DFT results

Formula; Space group; Theory; Result; expt.
AlV4S8; F-43m; HSEsol; formation energy -1.29 eV per atom; -
urania (UO2); Fm-3m; r2SCAN0; lattice constant a 5.460 Å; a = 5.468 Å (powder, X-ray diffraction)
scheelite calcium tungstate; -; PBE0; "isotropic shear modulus 36.0 GPa; isotropic Young's modulus 93.6 GPa; isotropic Poisson's ratio 0.299; elastic constant C11 142 GPa; elastic constant C12 57.6 GPa; elastic constant C13 44.9 GPa"; shear modulus 37.41 GPa (tetragonal, 293 K, Hill average of single-crystal elastic constants), Young's modulus 96 GPa, Poisson's ratio 0.293 (tetragonal, 295 K, Hill average of measured adiabatic single-crystal elastic constants), C11 152.3 GPa (1.5 K, ultrasound velocities), C12 61 GPa (scheelite, single crystal, 298 K), C13 41 GPa (scheelite, single crystal, 298 K)
Sr2CdGe2OS6; P-421m; HSE; volume 24.3 Å³ per atom; -